Task: estimate the MACE-MPA-0 (machine-learned potential) result for ZnCd3O4 (P-6m2, no. 187).
Answer: V/N 15.2 Å^3/atom

Q: What does SevenNet-0 (machine-learned potential) give for Pt2GeSi (P21/m, no. 11) (+1.5% (010) biaxial strain)?
A: The V/N is 16.3 Å^3/atom.

Q: What does WC give for wurtzite AlN (P63mc, no. 186)?
A: The V/N is 10.5 Å^3/atom.
Experiment gives AlN (P63mc) a volume of 10.43 Å³/atom (diffraction).

Task: estimate the DFT (PBE) result for TiNb5C5 (Cm).
Answer: near-Fermi-level density of states (DOS, window half-width ≈ 0.4 eV) 0.296 states/eV per atom

Task: estimate the DFT-LDA result for Ni3Ag3Mn2 (P-4m2, no. 115).
Answer: V/N 12.9 Å^3/atom

Task: estimate the PET-OMAD-S (machine-learned potential) result for wurtzite InSb (P63mc) (+1.5% uniaxial strain along [1-100]).
Answer: V/N 34.8 Å^3/atom
As measured, unstrained InSb (F-43m) has a volume of 34.12 Å³/atom (diffraction).

Q: What does MACE-MPA-0 (machine-learned potential) give for PbSi2Ge3 (I-4m2, no. 119) (in the SnSi2Ge3 lattice) (remark: without LO-TO splitting)?
A: The highest Γ-point phonon frequency is 324 1/cm.

Q: What does DFT (PBE) give for SbGa2P2As (Imm2, no. 44) (-1% (100) biaxial strain)?
A: The unit cell dimension a is 3.937 Å, the unit-cell parameter b is 13.97 Å, the cell parameter along the c axis is 5.117 Å, the density ρ is 4.698 g/cc, the ⟨d_NN⟩ is 2.455 Å and the min. P–1NN distance is 2.348 Å.

Task: estimate the DFT (PBEsol) result for hexagonal GaP (-0.8% (10-10) biaxial strain).
Answer: V/N 20.4 Å^3/atom
Measurements on unstrained GaP (F-43m) find a volume of 20.24 Å³/atom (diffraction).

Task: estimate the DFT (r2SCAN) result for Sn2GeTe3 (P-3m1) (+2% uniaxial strain along [0001]) (remark: doubtful).
Answer: E_strain 1.392 meV per atom

Q: What does PET-OMat-S (machine-learned potential) give for Hg4Se3S (P-43m)?
A: The V/N is 29.8 Å^3/atom.

Q: What does DFT (PBE) give for MnMgS2 (C2/m, no. 12) ([001]–[010] shear strain: +1.5%)?
A: The electron effective mass m* is 1.18 mₑ.

Q: What does DFT (PBEsol) give for GaB2N2P (P3m1) (at 15 GPa)?
A: The electron effective mass m* is 0.39 mₑ.

Q: What does DFT (PBEsol) give for SnHfS3Se (P3m1, no. 156) (+2.4% strain along the [1-100] axis, no transverse cell relaxation)?
A: The electron effective mass m* is 0.46 mₑ.

Q: What does DFT (PBEsol) give for ThGe2 (I41/amd, no. 141) (-2.25% (001) biaxial strain)?
A: The V/N is 21.8 Å^3/atom.

Q: What does DFT (PBEsol) give for TiSe2O6 (P21/c, no. 14) (+1.6% (001) biaxial strain)?
A: The V/N is 14.3 Å^3/atom.
Measurements on unstrained TiSe2O6 (P21/c) find a volume of 13.75 Å³/atom (diffraction).

Task: estimate the DFT (PBEsol) result for Cs2Pb2Br3I3 (Pmmm) (at 2 GPa).
Answer: longest Cs–X distance (X = first-shell neighbor) 4.326 Å and relative volume change -8.209 %

Q: What does GW (G0W0@PBE) give for argutite (GeO2) (+2% biaxial strain in (100), no Poisson relaxation)?
A: The theoretical lowest direct bandgap is 2.261 eV.
When unstrained GeO2 (rutile, P42/mnm) is measured, the optical gap is 5.35 eV (direct-allowed transition).

Q: What does Stillinger-Weber (force field) give for HgZn5Se6 (Pm) (-1% biaxial strain in the (001) plane)?
A: The E_strain is 1.740 meV per atom and the ⟨σ_∥⟩ (tension positive) is -1.181 GPa.

Task: estimate the DFT (PBEsol) result for SiGe (Cm, no. 8) (at 1 GPa) (remark: without LO-TO splitting).
Answer: highest Γ-point phonon frequency 482 1/cm
When Si0.5Ge0.5 (diamond-type random alloy, Fd-3m) is measured, the highest zone-centre phonon is 490 cm⁻¹ (film, 300 K, Raman scattering).

Q: What does MACE-MPA-0 (machine-learned potential) give for In2Sc2YN5 (Cm, no. 8) (-3% (001) biaxial strain)?
A: The V/N is 12.3 Å^3/atom.

Task: estimate the DFT (PBEsol) result for InAl3N4 (P3m1) (at 4 GPa).
Answer: unit cell dimension a 3.184 Å, cell parameter along the c axis 10.39 Å, density ρ 4.585 g/cc, ⟨d_NN⟩ 1.901 Å, min. N–1NN distance 1.861 Å and longest N–X distance (X = first-shell neighbor) 2.166 Å

Task: estimate the DFT-LDA result for Sn7Ge3Si6 (Pm, no. 6) (+1.5% (010) biaxial strain).
Answer: near-Fermi-level density of states (DOS, window half-width ≈ 0.4 eV) 0.166 states/eV per atom

Task: estimate the DFT (r2SCAN) result for Si3Sn (P-4m2, no. 115).
Answer: V/N 23.4 Å^3/atom

Task: estimate the DFT (PBEsol) result for GeSiO4 (C2221, no. 20) (-1% (010) biaxial strain).
Answer: V/N 14.3 Å^3/atom

Q: What does DFT (PBE) give for NbAlO4 (Pnc2, no. 30)?
A: The V/N is 10.4 Å^3/atom.

Q: What does DFT (PBE) give for ZrBaO2Cl2 (P4mm, no. 99) (at 4 GPa) (remark: doubtful)?
A: The directional harmonic mean hole mass ⟨1/m_h*⟩⁻¹ is 1.525 mₑ.

Q: What does DFT (PBEsol) give for LiCd2Al2 (P4/nmm)?
A: The density ρ is 4.537 g/cc, the ⟨d_NN⟩ is 2.768 Å, the unit cell dimension a is 4.032 Å, the cell parameter along the c axis is 12.87 Å and the average distance from the Cd site to its first coordination shell is 2.867 Å.

Task: estimate the SevenNet-0 (machine-learned potential) result for InAlS3 (R3c) (+1% biaxial strain in the (0001) plane).
Answer: E_strain 1.896 meV per atom and ⟨σ_∥⟩ (tension positive) 1.528 GPa

Task: estimate the DFT (PBEsol) result for CrMo2NbN4 (P2/m, no. 10).
Answer: V/N 9.6 Å^3/atom

Task: estimate the DFT-LDA result for ZnSiO3 (C2/m, no. 12).
Answer: bulk modulus K 193 GPa
Measurements on ZnSiO3 (ilmenite) find a bulk modulus of 216 GPa (K' assumed 4, static compression XRD).

Task: estimate the DFT (r2SCAN) result for Nb2VCN2 (I4mm, no. 107).
Answer: theoretical E_g 0.00 eV